Simulation summary

Q: What does r²SCAN+U give for Ag2NiSnO4 (P2/m)?
A: The atomic volume is 13.2 Å3/atom.

Task: estimate the r2SCAN meta-GGA result for the (010) surface of LaO(O2) (Cmcm).
Answer: VBM depth below vacuum 5.39 eV

Q: What does r2SCAN meta-GGA give for a (103) slab of Sc₃GeSe₂ (No. 71)?
A: The surface formation energy is 0.68 J/m^2.

Task: estimate the r2SCAN meta-GGA result for Mg₄P₆N₁₂Te (No. 1).
Answer: formation energy -0.81 eV per atom

Q: What does r2SCAN meta-GGA give for the (001) surface of Si2Te3 (C2)?
A: The surface formation energy is 0.04 J/m^2.

Q: What does phonons alone in r²SCAN, at 300 K give for Zr₃C₂N (No. 164) (spin-orbit: if heavy)?
A: The phonon contribution to the electrical resistivity at room temperature is 12.21 μΩ-cm and the electron MFP at room temperature (r²SCAN, incl. SOC correction if any) is 14.0 nm.

Q: What does r²SCAN, at 300 K with vibrations give for TiCoB (No. 63)?
A: The mean atomic volume at room temperature (r²SCAN, lattice vibrations included) is 10.73 Å3/atom.

Q: What does r2SCAN meta-GGA give for a (210) slab of ScVCoB₆ (No. 51) (without spin polarization)?
A: The surface formation energy is 2.44 J/m^2.

Task: estimate the Meep, on PBEsol result for Hf₂IrAl₃ (No. 194) (gap: HSE06).
Answer: reticle-induced offset in best focus between two pitches 6.4 nm and dense-line contrast of the mask 94.9 %

Task: estimate the r2SCAN meta-GGA result for Hg₆Cd (No. 148).
Answer: total magnetic moment per atom 0.00 μ_B/atom

Q: What does r2SCAN meta-GGA give for a (100) slab of fcc copper?
A: The surface formation energy is 1.76 J/m^2.
In the lab, it shows a surface energy of 1.7 J/m² (single crystal, (100) face, 300 K).

Task: estimate the r²SCAN's bands fitted to HSE06's (with spin-orbit coupling) result for Cu₆HfTaTe₇I (No. 160) (temperature: 300, bands: hse06, carriers: electrons, doping: 19).
Answer: HSE06 band gap of the underlying bands, including spin–orbit coupling 1.79 eV

Task: estimate the the Bethe-Salpeter equation for an X-ray absorption spectrum (on r²SCAN's bands) result for Cs(OF₂)(PF₆) (No. 2) (remark: at one of O's 2 sites).
Answer: BSE-calculated cross-section σ at the first peak of the oxygen K-edge NEXAFS spectrum 10.29 Mb

Q: What does r2SCAN meta-GGA give for LuBeScHfO₆ (No. 4)?
A: The bulk modulus B0 is 118 GPa.

Q: What does AMSET without the carriers' screening of phonons (r²SCAN's bands fitted to HSE06's, with spin-orbit coupling) give for PbPtS₃ (No. 62) (temperature: 600, bands: hse06, carriers: electrons, doping: 19)?
A: The AMSET thermopower at n = 10¹⁹ cm⁻³ and T = 600 K is -430 uV/K, the n-type PF_max at 600 K calculated with AMSET is 18.6 μW/(cm K²), the maximum n-type power factor along the best axis at 600 K (AMSET) is 28.3 μW/(cm K²), the thermoelectric power factor (PF) anisotropy ratio, best/worst axis, with electron doping optimised for the best axis (AMSET, T = 600 K) is 2.7 and the peak n-type ZT at 600 K with an assumed lattice thermal conductivity is 0.78.

Task: estimate the HSE06 hybrid DFT result for SeO₂ (selenium dioxide) (No. 4).
Answer: calculated energy gap 4.39 eV

Q: What does r²SCAN+rVV10 give for Bi₂SnS₄ (No. 166)?
A: The volumetric mass density is 6.09 g/cm^3, the ΔE vs. competing phases is 49 meV per atom and the cohesion energy is 3.40 eV per atom.

Q: What does r2SCAN meta-GGA give for spinel tin nitride?
A: The modulus of rigidity is 107 GPa and the E-modulus is 270 GPa.
As measured, it has a shear modulus of 64 GPa (γ, spinel, nanoindentation).

Task: estimate the r²SCAN, from the elastic constants result for Sn₄O₇ (No. 10).
Answer: vL (polycrystal) 5.47 km/s, polycrystalline shear wave velocity vs 3.10 km/s and ΘD (elastic) 423 K

Q: What does r2SCAN meta-GGA give for the (01-15) surface of CaAgI3 (R-3)?
A: The surface formation energy is 0.11 J/m^2.

Q: What does r2SCAN meta-GGA give for AcSbO₃ (No. 161)?
A: The calculated energy gap is 3.76 eV.

Q: What does Boltzmann equation in the hybrid HSE06 give for lithiowodginite (LiTa₃O₈)?
A: The wave-like tunneling fraction of κL at room temperature from the Boltzmann transport equation with HSE06 is 19.56 %, the κph anisotropy ratio (max/min, 300 K, HSE06-BTE) is 1.36, the lowest directional lattice thermal conductivity at room temperature from the Boltzmann transport equation with HSE06 is 2.52 W m-1 K-1, the average phonon broadening relative to mode frequency at room temperature from the BTE with the HSE06 hybrid functional is 4.15 % and the orientation-averaged phonon thermal conductivity at room temperature calculated with the HSE06 hybrid functional is 2.8 W m-1 K-1.

Task: estimate the r²SCAN+rVV10 result for GaAl₃Te₆ (No. 1).
Answer: bulk modulus B0 30 GPa

Task: estimate the r2SCAN meta-GGA result for distorted-rutile niobium dioxide (No. 88).
Answer: atomic volume 11.8 Å3/atom
Experimentally, it has a volume of 11.69 Å³/atom (diffraction).